Simulation summary

* Al4 O8 Sn1 (space group C2/m), +0.75% isotropic strain within the (001) plane: DFT (r2SCAN) calculated E$_g$ 4.24 eV
* t-zirconia, pressure: 2 GPa: HSE06@PBE calculated E$_g$ 6.07 eV [measured: ZrO2 (tetragonal, P42/nmc) at ambient pressure: band gap = 5.8 eV]
* holmium diboride (space group P6/mmm), -2% isotropic strain within the (0001) plane: WC mean Fermi velocity ⟨v$_F$⟩ 0.545 10⁵ m/s, max. atomic spin moment m$_s$ 3.780 μB
* indium sulfide (space group R$\bar{3}$m), -0.75% isotropic strain within the (0001) plane: PET-OMat-S+D3(BJ) (machine-learned potential) volume 21.9 Å^3/atom [measured: unstrained In2S3 (R-3c): volume = 21.83 Å³/atom (diffraction)]
* Ge1 Ir4 Si3 (space group Pmc2$_1$): SevenNet-0 (machine-learned potential) volume 14.9 Å^3/atom
* C6 Yb1 (space group P6$_3$/mmc), -0.75% isotropic strain within the (0001) plane: PET-OMat-S (machine-learned potential) (remark: without LO-TO splitting) ω$_{max}$(Γ) 1526 cm-1 [measured: unstrained C6 Yb1 (stage-1 graphite intercalation compound, P63/mmc): highest zone-centre phonon = 1515 cm⁻¹ (300 K, micro-Raman)]
* monoclinic hafnium oxide (space group P2$_1$/c): DFT (PBE) volume 11.8 Å^3/atom [measured: volume = 11.53 Å³/atom (diffraction)]
* Ga1 In1 O3 (space group R$\bar{3}$), (0001) biaxial strain, ε$_∥$ = +1.6%, ε$_⊥$ = 0: PBE+D3(BJ) calculated direct band gap 1.643 eV [measured: unstrained Ga1 In1 O3 (β-Ga2O3 type, C2/m): band gap = 3.3 eV (approximate)]
* MgPb (space group P-6m2): PBE+D3(BJ)+SOC volume 25.9 Å^3/atom
* Cr3 Mo1 O12 (space group I4mm): PET-OMat-S (machine-learned potential) (remark: without LO-TO splitting) ω$_{max}$(Γ) 1021 cm-1
* Hf1 Pt1 S4 (space group P2/m), -3.6% isotropic strain within the (100) plane: PBE+D3(BJ) lowest Γ-point phonon frequency excluding acoustic modes (imaginary reported as negative) -87.00 cm-1
* RbAu (space group Pm-3m), on the lattice of CsAu: RPBE calculated direct band gap 2.259 eV
* N1 P1 Ti2 (space group P4/mmm): MACE-MPA-0 (machine-learned potential) volume 12.4 Å^3/atom
* MgAg2 (space group Cmcm), at 4 GPa: WC (remark: doubtful: it relaxed to a cell whose proportions differ from the given one's by over 8%) DOS within ~0.2 eV of E$_F$ 0.285 states/eV per atom
* manganese disulfide (space group Fd$\bar{3}$m): DFT (PBEsol) (remark: doubtful: it includes the strain energy of another functional's geometry) relative energy (pyrite phase = 0) 22.52 meV per atom
* C1 Ge2 Si1 (space group P$\bar{6}$m2): DFT (r2SCAN) DOS within ~0.2 eV of E$_F$ 0.178 states/eV per atom, mean Fermi velocity ⟨v$_F$⟩ 3.492 10⁵ m/s
* Al2 Ga1 In1 Sb4 (space group Cm), under uniaxial strain of +0.5% in the [001] direction: TPSS calculated direct band gap 0.546 eV
* Ge3 Se4 Sn1 (space group Pm), under uniaxial strain of -1.2% in the [010] direction: DFT-LDA direction-averaged hole mass m$_h$ (harmonic mean) 0.359 m0
* Sb1 Se2 Te2 V1 (space group P2/m), +2% isotropic strain within the (100) plane: DFT (PBEsol) a 5.872 angstrom, lattice constant b 3.717 angstrom, unit cell dimension c 7.152 angstrom, density 6.233 g cm⁻³, mean nearest-neighbour (NN) spacing 2.604 angstrom, minimum distance from Se to its nearest neighbors 2.463 angstrom
* SiGeO4 (space group I41md): DFT-LDA volume 8.5 Å^3/atom
* cubic perovskite lanthanum titanium trioxide, -2.4% isotropic strain within the (001) plane: DFT (r2SCAN) volume 11.8 Å^3/atom [measured: unstrained LaTiO3 (Pm-3m): volume = 12.05 Å³/atom (diffraction)]
* hexagonal lutetium oxide: MACE-MPA-0 (machine-learned potential) isotropic shear modulus μ (Hill approximation) 55.12 GPa, isotropic Young's modulus in the Voigt–Reuss–Hill (VRH) scheme 148.8 GPa, elastic stiffness coefficient c$_{11}$ 283.4 GPa, elastic stiffness coefficient c$_{12}$ 157.4 GPa, elastic stiffness coefficient c$_{13}$ 107.5 GPa, elastic stiffness coefficient c$_{33}$ 210.5 GPa [measured: Lu2O3 (Ia-3): Young's modulus = 204 GPa (powder, sonic resonance); Lu2O3 (Mn2O3 type, Ia-3): shear modulus = 69.31 GPa (polycrystal, 293 K, 96% dense, resonance)]
* α′-Ag3In (space group Pm-3m): WC mean Fermi velocity ⟨v$_F$⟩ 12.26 10⁵ m/s, isotropic shear modulus μ (Hill approximation) 26.74 GPa, isotropic Young's modulus in the Voigt–Reuss–Hill (VRH) scheme 73.89 GPa, elastic stiffness coefficient c$_{11}$ 117.8 GPa, elastic stiffness coefficient c$_{12}$ 97.23 GPa, elastic stiffness coefficient c$_{44}$ 49.53 GPa [measured: Ag3In (alloy, P63/mmc): Young's modulus = 82.3 GPa (303 K, nanoindentation)]
* S1 Se3 Sn2, ultrathin sheet: DFT (PBE) (remark: doubtful) ionization energy 6.18 eV
* Ba2 O6 Sn1 Zr1 (space group Fm$\bar{3}$m): optB88-vdW volume 14.9 Å^3/atom
* Cd1 Mg1 O4 Zn2 (space group C2), Amm2 ordered phase: MACE-MPA-0 (machine-learned potential) volume 14.1 Å^3/atom
* MnFe2Ni9 (space group P-3m1): DFT (PBEsol) volume 10.7 Å^3/atom
* C1 Ca1 Mn1 O4 (space group Ccc2): PBE+U max. atomic spin moment m$_s$ 4.490 μB
* Al1 N4 Sc3 (space group P$\bar{4}$3m), under uniaxial strain of -1.5% in the [110] direction: GLLB-SC conduction-band effective mass 0.44 m0
* Cu3 Ni3 Sn2 (space group Pmm2): DFT (PBEsol) a 4.272 angstrom, lattice constant b 5.344 angstrom, unit cell dimension c 4.568 angstrom, density 9.620 g cm⁻³, mean nearest-neighbour (NN) spacing 2.564 angstrom
* ScInN2 (space group R-3m), +3% uniaxial strain along [0001]: DFT (r2SCAN) direction-averaged hole mass m$_h$ (harmonic mean) 0.438 m0, strain energy E$_s$ 11.43 meV per atom, uniaxial stress σ (positive in tension) 10.23 GPa
* As1 Ga4 In2 P5 (space group Cm), under uniaxial strain of -3.6% in the [100] direction: HSE06@PBE calculated E$_g$ 1.41 eV